Calculated properties

| crystal | space group | case | method | remark | result | lab value |
|---|---|---|---|---|---|---|
| Ta2Nb3V | R-3m | - | PET-OMAD-S (machine-learned potential) | - | polycrystalline transverse sound velocity 1.749 km/s; elastic-constant Debye temperature TD 228.5 K | - |
| alpha-Li2O | - | +2.4% uniaxial strain along [110], other dimensions held | HSE06+BSE | - | Eb (lowest direct exciton) 0.954 eV; energy of the lowest optically active exciton 5.949 eV; n(589 nm) with excitonic effects 1.839 | unstrained Li2O (cubic, Fm-3m): refractive index 1.644 (at 589 nm, 298 K) |
| Ta3Mo5 | Fmmm | - | EAM (force field) | - | B0 243 GPa | - |
| PbTe3 | P4/mmm | on the lattice of SnTe3 | r²SCAN | - | avg. NN distance rNN 3.157 Å; average nearest-neighbor distance at the 6-coordinate Pb site 3.188 Å | - |
| NiSi2 | Fm-3m | - | r²SCAN | - | mean density of states in a window of roughly ±0.4 eV centred on EF 0.266 states/eV per atom | - |
| Ba3MoO6 | C2/m | +1.5% biaxial strain in the (001) plane | r²SCAN | - | unit cell dimension a 10.66 Å; lattice constant b 6.182 Å; unit-cell edge length c 6.286 Å; volumetric mass density 5.877 g/cm³; avg. NN distance rNN 2.145 Å; minimum first-shell distance around O 1.929 Å | - |
| TaMoRu3Pt3 | P-6m2 | - | HSE | doubtful: it includes the strain energy of another functional's geometry | E_form -0.4 eV atom⁻¹ | - |
| Au2AgPd2Sn | P-4m2 | - | HSE | - | mean density of states in a window of roughly ±0.2 eV centred on EF 0.310 states/eV per atom | - |
| Sr4NiPtCu2P4 | Imm2 | - | MACE-MPA-0 (machine-learned potential) | - | minimum optical phonon frequency ω_min at the Γ point (imaginary modes negative) 67.71 cm^-1 | - |
| In5NAs4 | Imm2 | - | GGA-PBEsol | - | mean atomic volume 25 Å³ per atom | - |
| Hf2SnSSe5 | P3m1 | +2.4% uniaxial strain along [11-20] | LDA | - | theoretical Eg 0.2 eV | - |
| MgLaNiSi2 | I-4m2 | - | HSE | - | theoretical Eg 0.0 eV | - |
| RbLiCdF6 | P312 | - | GGA-PBEsol | - | E_form -1.9 eV atom⁻¹ | - |
| MgZnZr2Rh2 | Imma | - | MACE-MPA-0 (machine-learned potential) | - | mean atomic volume 17 Å³ per atom | - |
| Ba3Lu4O9 | R32 | -2% biaxial strain in the (0001) plane | HSE | - | theoretical Eg 4.8 eV | unstrained Ba3Lu4O9 (R3): band gap 5.64 eV (powder, diffuse reflectance) |
| Ba4SbICl4 | Cm | +1.5% uniaxial strain along [010] | TPSSh | - | theoretical minimum direct energy gap 2.400 eV | - |
| KRb2TeF | P4/mmm | - | N12-SX | - | theoretical minimum direct energy gap 3.066 eV | - |
| AgNCO | P21/m | -1% biaxial strain in the (001) plane | r²SCAN+D3(BJ) | - | mean atomic volume 14 Å³ per atom | unstrained AgNCO (P21/m): volume 14.89 Å³/atom (diffraction) |
| WNbS2Se2 | P-6m2 | - | optB88-vdW | - | minimum optical phonon frequency ω_min at the Γ point (imaginary modes negative) 29.89 cm^-1 | - |
| BaCuZnSn | R3m | on the lattice of BaCuZnAl | TM | - | theoretical Eg 0.0 eV | - |
| MgCd2HgTe4 | Pm | at 2 GPa | GGA-PBEsol | - | mean atomic volume 33 Å³ per atom | - |
| YSH | P63/mmc | +1% biaxial strain in the (11-20) plane | HSE | - | mean atomic volume 15 Å³ per atom | - |
| La2ScZrP4 | P2/m | - | PET-OMAD-S (machine-learned potential) | - | mean atomic volume 22 Å³ per atom | - |
| CdGa4Bi4Se | R3m | - | PET-OMAD-S (machine-learned potential) | - | mean atomic volume 31 Å³ per atom | - |